DFT results

| formula | space group | method | remark | result | measured |
|---|---|---|---|---|---|
| Cs2RbNp3O12 | R-3m | r²SCAN shifted to the HSE06 gap | - | static refractive index n(0) 2.04; electronic dielectric constant 4.18; index of refraction at 589 nm 2.16; Δn (long-wavelength limit) 0.124; birefringence (λ = 589 nm) 0.223; Vd 10 | - |
| Ag2AlGeTe4 | Pmn21, #31 | r²SCAN+rVV10 | - | second-order elastic constant C11 63.1 GPa; second-order elastic constant C12 39.0 GPa; second-order elastic constant C13 37.8 GPa; second-order elastic constant C22 57.1 GPa; second-order elastic constant C23 28.4 GPa; second-order elastic constant C33 67.5 GPa | - |
| CrSnSe4 | C2/m | r²SCAN+rVV10 | - | avg. Bader charge (Cr) 1.24 e; avg. Bader charge (Sn) 1.32 e; avg. Bader charge (Se) -0.64 e | - |
| Gd6SeO12 | R-3, #148 | DFT-r2SCAN | - | formation energy -3.13 eV atom⁻¹ | - |
| SrIrIn6 | Pmma, #51 | DFT-r2SCAN | - | ε2 at 0.5 eV excluding the intraband (Drude) term 65; ε2 at 0.75 eV excluding the intraband (Drude) term 57; ε2 at 1 eV excluding the intraband (Drude) term 39; ε2 at 1.25 eV excluding the intraband (Drude) term 34; ε2 at 1.5 eV excluding the intraband (Drude) term 36; ε2 at 2 eV excluding the intraband (Drude) term 25 | - |
| Co(OH)2 | C2/m | r²SCAN+U+rVV10 | - | Co-site Vzz 10.7 ×10²¹ V/m²; EFG asymmetry (Co) 0.18; Co NQCC (absolute value) 109 MHz; maximum cobalt nuclear quadrupole resonance (NQR) frequency 23.3 MHz; O-site Vzz 11.5 ×10²¹ V/m²; EFG asymmetry (O) 0.03 | - |
| Sc2Rh3Al | Cmmm, #65 | DFT-r2SCAN | metallic, and in good metals electrons carry most of the heat | Pugh's ratio B/G 2.21; P-wave velocity VP 5.91 km s⁻¹; sound velocity vT (shear mode) 3.14 km s⁻¹; mean sound velocity vm 3.51 km s⁻¹; Debye temperature 420 K; minimum lattice thermal conductivity 1.1 W/(m K) | - |
| BaTeS3 | Pna21, #33 | r²SCAN+rVV10 | - | avg. Bader charge (Ba) 1.54 e; avg. Bader charge (Te) 1.22 e; avg. Bader charge (S) -0.92 e | - |
| La3NbO7 | C2221, #20 | DFT-r2SCAN | - | me* 1.40 m0 | - |
| LaAlO3 | P-1, #2 | DFT-HSE06 | - | calculated electronic band gap 6.02 eV | LaAlO3 (R-3c): band gap 5.6 eV (single crystal, optical measurement) |
| Mg3Ni2Cu | Cmmm | DFT-r2SCAN | - | Drude plasma energy ħΩ_p 6.06 eV; vF,rms 6.69 ×10⁵ m/s; resistivity–mean free path product (ρλ) 9.60 ×10⁻¹⁶ Ω m²; smallest principal plasma frequency 4.88 eV; max. plasma freq. 6.67 eV; resistivity × MFP along the best axis 8.17 ×10⁻¹⁶ Ω m² | - |
| Mn3Ni | Fm-3m | DFT-r2SCAN | - | bulk modulus 111 GPa | - |